{"compound": "α-Bi", "system": "at 2 GPa", "method": "PBEsol", "elastic stiffness constant C44 [GPa]": 20.85, "ν_VRH": 0.332, "longitudinal wave velocity of the polycrystalline aggregate [km/s]": 2.700, "S-wave velocity of the polycrystalline material [km/s]": 1.355, "Debye temperature from elastic constants [K]": 141.2, "experimental value": "Bi (R-3m): C44 11.5 GPa (at 290 K, by ultrasonic pulse echo overlap, on a single crystal); Bi (R-3m) at ambient pressure: Poisson's ratio 0.33 (polycrystal, 295 K), longitudinal speed of sound 2.18 km/s (plate (bulk) velocity), transverse speed of sound 1.1 km/s (polycrystal, 293 K), Debye temperature 117 K (calorimetric, low-temperature limit)"}